| Compound | Symmetry | System | Method | Remark | Energy of formation [eV/atom] | lab value |
|---|---|---|---|---|---|---|
| orthorhombic Pb₂Cd₂SeTe₃ | Pmmm, orthorhombic | - | r2SCAN | - | -0.46 | - |
| monoclinic FeZrVO₆ | C2/m, monoclinic | - | PBE+U | - | -2.55 | - |
| AgFeSnO4 | Pmc21 | - | PBE+U | - | -1.50 | - |
| In5BN6 | P31m | - | PET-OMat-S+D3(BJ) (machine-learned potential) | - | -0.11 | - |
| orthorhombic MoO₃ | Cmcm, orthorhombic | - | PBEsol | doubtful: it includes the strain energy of another functional's geometry | -2.06 | MoO3 (Pnma): formation enthalpy = -745.3 kJ/mol, or -1.931 eV/atom (298 K, Kubaschewski thermochemical tables) |
| InFePBr | P4mm | - | PET-OMat-S (machine-learned potential) | doubtful: it includes the strain energy of another functional's geometry | -0.01 | - |
| tetragonal CoAl₆ | I4/mmm, tetragonal | - | LDA | doubtful: it includes the strain energy of another functional's geometry | -0.18 | - |
| rhombohedral SbGaNAs | R3m, rhombohedral | - | r2SCAN+D3(BJ) | doubtful: it includes the strain energy of another functional's geometry | 0.16 | - |
| trigonal MgZnO₂ | P3m1, trigonal | - | LDA | - | -2.36 | - |
| orthorhombic WGeSi | Fdd2, orthorhombic | - | BLYP | doubtful: it includes the strain energy of another functional's geometry | 0.40 | - |
| Lu12Fe2Pb3 | I4/mmm | - | PBE | - | -0.23 | - |
| hexagonal SiSn | P6₃/mmc, hexagonal | - | PBEsol | - | 0.32 | - |
| tetragonal Co₂ZrSn₂ | I4/mmm, tetragonal | - | PBEsol | - | -0.07 | - |
| rhombohedral AlMoN₂ | R3̄m, rhombohedral | - | PBEsol | - | -0.93 | - |
| rhombohedral ScInGa₂N₄ | R3m, rhombohedral | - | optB88-vdW | doubtful: it includes the strain energy of another functional's geometry | -0.68 | - |
| trigonal HfSi₃C₄ | P3m1, trigonal | - | revPBE | doubtful: it includes the strain energy of another functional's geometry | -0.16 | - |
| tetragonal NaI | I4₁/amd, tetragonal | - | PET-OMAD-S (machine-learned potential) | doubtful: it includes the strain energy of another functional's geometry | -1.25 | NaI (Fm-3m): formation enthalpy = -1.49 eV/atom (298 K) |
| monoclinic LiSbZr₂O₆ | C2/m, monoclinic | - | LDA | - | -2.90 | - |
| tetragonal CsRbBr₂ | P4/mmm, tetragonal | - | PBE+D3(BJ) | - | -1.97 | - |
| hexagonal NbP | P6₃/mmc, hexagonal | wurtzite-type initial configuration | PET-OMat-S (machine-learned potential) | - | -0.55 | - |
| monoclinic AlGaAs₂ | Cm, monoclinic | - | PBEsol | - | -0.37 | - |
| orthorhombic RuCu₃ | Cmmm, orthorhombic | - | PET-OMat-S (machine-learned potential) | - | 0.17 | - |
| orthorhombic TiTaAl₄ | Amm2, orthorhombic | - | r2SCAN | - | -0.38 | - |
| orthorhombic HfNbZr₂S₈ | C222, orthorhombic | - | PBEsol | doubtful: it includes the strain energy of another functional's geometry | -1.32 | - |
| TaW3Se5Te3 | Pm | - | PBE+D3(BJ) | - | -0.40 | - |
| orthorhombic GaAl₂P₂As | Imm2, orthorhombic | - | PBEsol | - | -0.47 | - |
| rhombohedral NaGaSSe | R3m, rhombohedral | - | rev-vdW-DF2 | - | -0.82 | - |
| hexagonal Al₂CO | P6̄m2, hexagonal | - | r2SCAN | - | -1.39 | - |
| monoclinic Cd₃HgZn₂Se₆ | Cm, monoclinic | - | LDA | doubtful: it includes the strain energy of another functional's geometry | -0.49 | - |
| cubic Sr₂FeSeO₆ | Fm3̄m, cubic | - | PBEsol | - | -1.89 | - |
| rhombohedral ScAl₅N₆ | R3, rhombohedral | - | SevenNet-l3i5+D3(BJ) (machine-learned potential) | - | -1.56 | - |
| tetragonal Co₄Al₃Fe | P4/mmm, tetragonal | - | MACE-MPA-0 (machine-learned potential) | - | -0.45 | - |